Computed values

formula  symmetry  system  experimental value  method  volume [Å^3/atom]
CuPaO3  C2/m  -  -  r²SCAN  17.3
Ba₃HgHf₄O₁₂  I4/mmm  -  -  HSE06  14.1
B2 osmium monosilicide  -  -  OsSi (P213): volume 13.22 Å³/atom (diffraction)  r²SCAN  12.7
Cs2Cr2Cl5F  Cc  -  -  r²SCAN+U+rVV10  26.1
TlWCl6  P42/mmc  -  -  r²SCAN+U+rVV10  28.8
La4Mg2RuSi3  Immm  no spin  -  r²SCAN  25.2
alpha-PbO2-type manganous fluoride  -  -  MnF2 (P42/mnm): volume 13.11 Å³/atom (diffraction)  r²SCAN+U  12.9
zinc hexafluorostannate  R3̄  -  volume 13.55 Å³/atom (diffraction)  PBE0  14.5